First-principles data

We ran PBE on ferroelectric lithium tantalate (R3c, #161) (+1.2% biaxial strain in the (0001) plane) (remark: without LO-TO splitting) and found that its ω_max(Γ) is 881 cm-1.
Measurements on TiO2 (tetragonal) find a static permittivity of 100 (at 1 MHz). When titanium dioxide-II is calculated with PBE, the total (electronic + ionic) dielectric constant is 81.7.
When ordered W0.5Mo0.5S1.5Se0.5 (P3m1, #156) (-3% uniaxial strain along [1-100]) is calculated with GFN1-xTB (tight binding) (remark: doubtful), the electron effective mass is 1.25 mₑ.
When hafnium silicate (I41/amd, #141) (+2.25% shear strain between [100] and [001]) is calculated with optB88-vdW, the strain energy per atom is 1.956 meV/atom and the shear stress component is 2.582 GPa.
When HfFe2InSb (I4mm) is calculated with PBE, the calculated E_gap is 0.00 eV.
We ran PBE on SiGe (P-3m1) and found that its bulk elastic modulus is 74 GPa.
When Pb2SiSe4 (P21/c, #14) (+1.5% biaxial strain in the (001) plane, other dimensions held) is calculated with HSE06@PBE, the calculated minimum direct band gap is 2.199 eV.
We ran revPBE on ordered Cs0.5Na0.5TaO3 (P4/mmm, #123) and found that its calculated E_gap is 2.13 eV.
When Ca2InGe (Fmmm, #69) is calculated with MS2 (remark: doubtful: it includes the strain energy of another functional's geometry), the formation energy from the elements is -0.51 eV per atom.
When HfNbV2O8 (C2/m, #12) (no spin) is calculated with LDA (remark: doubtful), the average DOS within approximately ±0.4 eV of the Fermi level is 0.791 states/eV per atom.
When CrTaC2 (P4/mmm, #123) is calculated with PBEsol, the bulk elastic modulus is 284 GPa.
In experiments on SiC (R3m), the volume is 10.33 Å³/atom (diffraction). We ran SevenNet-0 (machine-learned potential) on silicon carbide (Imm2, #44) and found that its atomic volume is 10.5 Å^3/atom.
When Hg4SiS6 (Cc, #9) is calculated with SevenNet-l3i5 (machine-learned potential), the formation energy from the elements is -0.28 eV per atom.
When ScBi2AlO6 (R3, #146) is calculated with MACE-MPA-0 (machine-learned potential), the arithmetic mean of the Voigt and Reuss shear moduli is 50.63 GPa, the Young's modulus E in the Hill approximation is 128.7 GPa, the elastic constant C11 is 210.1 GPa, the elastic constant C12 is 92.78 GPa, the elastic constant C13 is 30.10 GPa and the elastic constant C33 is 148.8 GPa.
In experiments on WP (Pnma) at ambient pressure, the volume is 14.39 Å³/atom (diffraction). When tungsten phosphide (P-6m2, #187) (at 10 GPa) is calculated with PBE, the atomic volume is 14.1 Å^3/atom.
When YSc3Al2N6 (P-3m1, #164) is calculated with PET-OMAD-S (machine-learned potential), the atomic volume is 10.7 Å^3/atom.
In experiments on unstrained Ti (P63/mmc), the volume is 17.66 Å³/atom (diffraction). We ran PBE on fcc titanium (+0.8% uniaxial strain along [110]) and found that its atomic volume is 17.3 Å^3/atom.
When ordered SnHf0.5Zr0.5O3 (Fm-3m, #225) is calculated with PBE, the calculated E_gap is 1.74 eV.
When TaTi3Si4 (Pmmm, #47) (+0.8% uniaxial strain along [100]) is calculated with SCAN, the average DOS within approximately ±0.2 eV of the Fermi level is 0.532 states/eV per atom.
When In4N3As (Amm2) (-1% biaxial strain in the (010) plane) is calculated with LAK, the average DOS within approximately ±0.2 eV of the Fermi level is 0.111 states/eV per atom.
We ran PBE on InGaNAs (Pm, #6) (+0.5% biaxial strain in the (001) plane) and found that its atomic volume is 19.7 Å^3/atom.
When barium metaplumbate (Imma, #74) is calculated with LDA, the calculated minimum direct band gap is 0.427 eV.
We ran PET-OMat-S (machine-learned potential) on ordered Hg0.25Zn0.75S0.75Se0.25 (P3m1, #156) and found that its arithmetic mean of the Voigt and Reuss shear moduli is 24.61 GPa, its Young's modulus E in the Hill approximation is 64.73 GPa, its elastic constant C11 is 87.62 GPa, its elastic constant C12 is 41.15 GPa, its elastic constant C13 is 38.30 GPa and its elastic constant C33 is 118.2 GPa.
When ordered ZnSe0.5Te0.5 (P3m1, #156) is calculated with PET-OMat-S (machine-learned potential), the bulk elastic modulus is 47 GPa.
We ran LDA on ZrWO5 (I4mm) (on the lattice of TiWO5) and found that its mean distance to the closest neighbouring atom is 1.804 Å and its average nearest-neighbor distance at the 5-coordinate Zr site is 1.920 Å.
We ran r2SCAN on ordered Sc0.25Ga0.25Al0.5N (Pm, #6) (+4.5% biaxial strain in the (010) plane) and found that its calculated E_gap is 3.04 eV.
We ran PBEsol on TiW (P21/m) and found that its lattice parameter a is 2.746 Å, its lattice constant b is 4.463 Å, its c is 5.228 Å, its mass density is 12.22 g/cm^3, its mean distance to the closest neighbouring atom is 2.695 Å and its conventional unit cell angle β is 100.7 deg.
We ran GFN1-xTB (tight binding) on GeSi2N4 (Pm, #6) (-2.25% biaxial strain in the (010) plane, other dimensions held) and found that its m_h* (harmonic average over directions) is 1.895 mₑ, its strain energy per atom is 16.19 meV/atom and its mean in-plane stress σ_∥ (positive = tensile) is -10.19 GPa.
When MoO3 (P21/m) is measured, a = 3.954, b = 3.687, c = 7.095 Å (on the paper's own axes). When unstrained MoO3 (orthorhombic, Pnma) is measured, the density is 4.69 g/cm³. When epsilon-molybdenum trioxide (-0.5% uniaxial strain along [010]) is calculated with rev-vdW-DF2, the lattice parameter a is 3.907 Å, the lattice constant b is 3.684 Å, the c is 7.286 Å, the mass density is 4.684 g/cm^3, the mean distance to the closest neighbouring atom is 1.768 Å and the shortest Mo–neighbor distance in the first coordination shell is 1.684 Å.
We ran LDA on B3PAsSb (P3m1) and found that its lowest zone-centre optic mode frequency (negative when imaginary) is 104.9 cm-1.
When lead (Im-3m, #229) is calculated with optB86b-vdW, the average DOS within approximately ±0.2 eV of the Fermi level is 0.589 states/eV per atom and the average Fermi velocity is 12.99 10⁵ m/s.
Experimentally, K (Im-3m) has a volume of 71.77 Å³/atom (66 K, diffraction). We ran PW91 on potassium (Im-3m, #229) and found that its atomic volume is 73.5 Å^3/atom.